{"formula": "AgLuO₂", "sg": "R3̄m, #166", "xc": "DFT-PBE", "volume [Å^3/atom]": 14.2}
{"formula": "4H-germanium", "sg": "P6₃/mmc, #194", "xc": "DFT-PBE", "volume [Å^3/atom]": 24.0, "experiment": "Ge (Fd-3m): volume = 22.64 Å³/atom (298 K, diffraction)"}
{"formula": "Co₅Ni₃Ge₄", "sg": "Pmm2, #25", "xc": "DFT-PBEsol", "volume [Å^3/atom]": 11.2}
{"formula": "Sr2PbO4", "sg": "I4/mmm", "case": "at 4 GPa", "xc": "revPBE", "calculated electronic band gap [eV]": 1.58, "experiment": "Sr2PbO4 (orthorhombic Pbam) at ambient pressure: band gap = 1.75 eV (powder, 300 K, UV-Vis diffuse reflectance)"}
{"formula": "Sr2FeP2O8", "sg": "C2/m", "xc": "PBE+U", "unit-cell parameter a [Å]": 11.70, "lattice constant b [Å]": 5.227, "lattice constant c [Å]": 6.651, "angle between the a and c axes of the conventional cell [deg]": 105.9}
{"formula": "beta-trisilicon tetranitride", "case": "+4.5% shear, axes [112̄0] and [11̄00]", "xc": "GLLB-SC", "calculated lowest direct band-gap energy E_dir [eV]": 7.277, "experiment": "unstrained Si3N4 (Fd-3m): band gap = 4.85 eV (powder, soft X-ray emission and absorption)"}
{"formula": "CoAg", "sg": "Cmmm, #65", "xc": "DFT-PBEsol", "enthalpy of formation [eV/atom]": 0.32}
{"formula": "Ag₂InGaSe₄", "sg": "I4̄, #82", "case": "+2.4% equibiaxial strain in (110), other strain components zero", "xc": "DFT-PBEsol", "strain-induced change in total energy [meV atom⁻¹]": 10.79, "average in-plane normal stress (+ tensile, − compressive) [GPa]": 2.768}
{"formula": "Sn₂SiGeO₈", "sg": "Pmmm, #47", "case": "+0.5% uniaxial deformation along [100]", "xc": "PET-MAD-S 1.6+D3(BJ) (machine-learned potential)", "strain-induced change in total energy [meV atom⁻¹]": 0.299, "σ (uniaxial, tension positive) [GPa]": 1.847}
{"formula": "CdZn4S5", "sg": "R3m", "case": "on the lattice of CdZn4Se5", "xc": "DFT-PBEsol", "avg. NN distance rNN [Å]": 2.444, "S-site bond length averaged over the 4 nearest neighbours [Å]": 2.482}
{"formula": "TaWCN", "sg": "Pmm2", "case": "+1% biaxial strain in the (001) plane", "xc": "optB88-vdW", "calculated electronic band gap [eV]": 0.00}
{"formula": "In2GaAlO6", "sg": "P-6m2", "xc": "DFT-r2SCAN", "remark": "doubtful: it includes the strain energy of another functional's geometry", "enthalpy of formation [eV/atom]": -2.24}